When β-AgI (P = 4 GPa) is calculated with PBE0, the computed Eg^dir is 2.715 eV. Experiment gives AgI (wurtzite, P63mc) at ambient pressure a band gap of 2.8 eV (300 K).

When chalcopyrite GaAlAs2 in I-42d is calculated with HSE06@PBE, the computed Eg^dir is 2.000 eV.

When InNaSe2 in R-3m (P = 2 GPa) is calculated with r2SCAN, the computed Eg^dir is 1.809 eV.

When 2H-GeC is calculated with HSE06, the computed Eg^dir is 3.961 eV.

When SiC in P-6m2 (-1% equibiaxial strain in (0001)) is calculated with LDA, the computed Eg^dir is 1.871 eV. Experiment gives unstrained SiC (cubic, F-43m) a smallest direct gap of 6.0 eV (300 K).

When ZnMgO2 in P-4m2 (+2% equibiaxial strain in (100)) is calculated with PBEsol, the computed Eg^dir is 1.757 eV. As measured, ZnMgO2 (alloy, P63mc) has a band gap of 4.5 eV (film).

When LaKO2 in R-3m is calculated with PBE0, the computed Eg^dir is 5.954 eV.

We ran PBE0@PBE on cubic BAs in F-43m and found that its computed Eg^dir is 4.731 eV. In the lab, it shows a smallest direct gap of 4.12 eV (298 K, ellipsometry).

When InScN2 in P4/mmm (P = 12 GPa) is calculated with PBEsol, the computed Eg^dir is 1.006 eV.

When Zn2CaAs2 in P-3m1 (lattice fixed to that of CaZn2P2) is calculated with PBE, the computed Eg^dir is 0.751 eV.

We ran GW (G₀W₀@PBE) on c-BN (uniaxially strained by +2.4% along [001]) and found that its computed Eg^dir is 10.81 eV. As measured, BN (hexagonal layered, P63/mmc) has a smallest direct gap of 6.36 eV (film, 300 K, photocurrent excitation spectroscopy).

When β-H2CdO2 (+2% equibiaxial strain in (0001)) is calculated with PBEsol+D3(BJ), the computed Eg^dir is 1.889 eV.

When hexagonal LiO in P63/mmc is calculated with GW (G₀W₀@PBE), the computed Eg^dir is 5.326 eV. Experimentally, LiO (P63/mmc) has an optical gap of 3.0 eV (powder, 295 K, UV/Vis diffuse reflectance).

We ran B3LYP on cubic BaF2 (uniaxially strained by -2.4% along [001]) and found that its computed Eg^dir is 9.178 eV. In the lab, unstrained BaF2 (fluorite, Fm-3m) shows a smallest direct gap of 11.0 eV (single crystal, Γ15-Γ1 interband transition, above exciton peak, reflection spectra).

We ran PBE0@PBE on MgAl2Se4 in Fd-3m and found that its computed Eg^dir is 3.319 eV.

When GaSc2N3 in Immm is calculated with PBE, the computed Eg^dir is 1.734 eV.